Simulation summary

[r2SCAN's bands with HSE06's correction to the gap (with spin-orbit coupling)] Al2AgAsSe2 in No. 119, temperature: 300, carriers: holes, doping: 19: calculated E_g^SOC = 1.84 eV
[HSE06 (with r2SCAN's spin-orbit coupling added)] monoclinic Ag2Mo2O7 in P21/c, gap: HSE06, wavelength: 589, thickness: 500: calculated E_g^SOC = 3.14 eV, calculated difference between the minimum direct and fundamental band gaps including spin–orbit coupling = 0.04 eV [experimental value: Ag2Mo2O7 (P-1): band gap 2.63 eV (diffuse reflectance)]
[derived from HSE06 and from r2SCAN's bands with HSE06's correction to the gap (with spin-orbit coupling)] SmTlSe2 in No. 166, temperature: 300, carriers: holes, doping: 19 (remark: 4f levels left out): calculated E_g^SOC = 1.64 eV
[derived from HSE06 and from r2SCAN's bands fitted to HSE06's (with spin-orbit coupling)] Al4Ga2O9 in No. 165, temperature: 300, bands: hse06, carriers: holes, doping: 19: calculated E_g^SOC = 6.59 eV
[derived from HSE06 and from r2SCAN's bands fitted to HSE06's (with spin-orbit coupling)] TaCuRb2S4 in No. 70, temperature: 300, bands: hse06, carriers: holes, doping: 19: calculated E_g^SOC = 3.01 eV
[HSE06] Hg7As6O18 in No. 155: calculated E_g^SOC = 0.81 eV
[HSE06 (with r2SCAN's spin-orbit coupling added)] YSr3SbTe3 in No. 123, gap: HSE06, wavelength: 589, thickness: 500: calculated E_g^SOC = 0.49 eV, calculated difference between the minimum direct and fundamental band gaps including spin–orbit coupling = 0.00 eV
[derived from HSE06+D3 and from r2SCAN's bands with HSE06+D3's correction to the gap (with spin-orbit coupling)] MgCa2Te2I2 in No. 166, temperature: 300, carriers: holes, doping: 19: calculated E_g^SOC = 2.81 eV
[derived from HSE06 and from r2SCAN's bands fitted to HSE06's (with spin-orbit coupling)] wurtz-stannite ZnCu2SiS4, temperature: 300, bands: hse06, carriers: holes, doping: 19: calculated E_g^SOC = 2.64 eV [experimental value: band gap 3.1 eV (wurtz-stannite, indirect, E parallel to c, extrapolated to 0 K)]
[r2SCAN's bands with HSE06's correction to the gap (with spin-orbit coupling)] Tl2TeO3 in No. 143, temperature: 300, carriers: holes, doping: 19: calculated E_g^SOC = 3.00 eV
[derived from HSE06 and from r2SCAN's bands fitted to HSE06's (with spin-orbit coupling)] SnICl in No. 62, temperature: 300, bands: hse06, carriers: holes, doping: 19: calculated E_g^SOC = 2.96 eV